| crystal | space group | system | theory | result | experiment |
|---|---|---|---|---|---|
| HfMo<sub>2</sub>N<sub>6</sub>W<sub>3</sub> | C2/m | -2.4% isotropic strain within the (001) plane | PBE | lattice constant a 14.58 Å; cell length b 2.828 Å; lattice constant c 5.863 Å; crystal density 13.82 g/cc; average nearest-neighbor distance 2.166 Å; shortest Mo nearest-neighbour distance 2.155 Å | - |
| CdMg<sub>4</sub>O<sub>5</sub> | Immm | under 8 GPa pressure | PBEsol | lattice constant a 2.992 Å; cell length b 4.292 Å; lattice constant c 15.16 Å; crystal density 4.942 g/cc; average nearest-neighbor distance 2.071 Å; shortest Mg nearest-neighbour distance 2.028 Å | - |
| GeSiTiZr | Pm | +0.75% isotropic strain within the (001) plane | PBEsol | lattice constant a 5.231 Å; cell length b 3.775 Å; lattice constant c 6.750 Å; crystal density 5.977 g/cc; average nearest-neighbor distance 2.589 Å; shortest Zr nearest-neighbour distance 2.671 Å | - |
| wurtzite CdTe | P63mc | started as wurtzite | PBE | lattice constant a 4.675 Å; lattice constant c 7.665 Å; crystal density 5.494 g/cc; average nearest-neighbor distance 2.865 Å; minimum pair distance r<sub>min</sub> around Cd sites 2.865 Å | a = 4.57, c = 7.47 Å, density = 5.9 g/cm³ (wurtzite, 300 K) |
| Si<sub>2</sub>TiZr | P2<sub>1</sub>/m | -3% isotropic strain within the (100) plane | PBEsol | lattice constant a 5.225 Å; cell length b 3.586 Å; lattice constant c 6.533 Å; crystal density 5.299 g/cc; average nearest-neighbor distance 2.488 Å; shortest Si nearest-neighbour distance 2.379 Å | - |
| CsRbCr2F10 | P21 | - | PBE+U | lattice constant a 5.682 Å; cell length b 11.00 Å; lattice constant c 7.983 Å; angle between the a and c axes of the conventional cell 90.10 ° | - |
| LuNi<sub>6</sub>Zn<sub>6</sub> | P6/mmm | - | PBE | lattice constant a 4.970 Å; lattice constant c 8.212 Å | - |
| PbSrNb2O6 | P4/mmm | - | r2SCAN | lattice constant a 4.043 Å; lattice constant c 8.118 Å; crystal density 7.216 g/cc; average nearest-neighbor distance 2.185 Å; shortest Pb nearest-neighbour distance 2.859 Å; largest Pb–ligand distance in the first coordination shell 2.899 Å | - |